Compound  Space group  Functional  Volume [Å³/atom]  lab value
CsBaBi  P4/nmm, No. 129  GGA-PBE  56.5  -
SrS2  I4/mcm, No. 140  r²SCAN+rVV10  23.7  -
Ag2Se  Pbcm  r²SCAN+D4  21.1  Ag2Se (P212121): volume = 19.86 Å³/atom (290 K, diffraction)
KLi2TlCl4  I422, No. 97  r²SCAN+rVV10  23.0  -
Li3Mn2(PO4)3  P21/c, No. 14  r²SCAN+U  11.1  -
Ce3GeSi5  P-62m, No. 189  GGA-PBE  20.2  -
pilsenite (Bi4Te3)  -  r²SCAN+D4  36.0  volume = 34.22 Å³/atom (diffraction)
Mn5Ga3Al2  P4/mmm  r²SCAN  14.0  -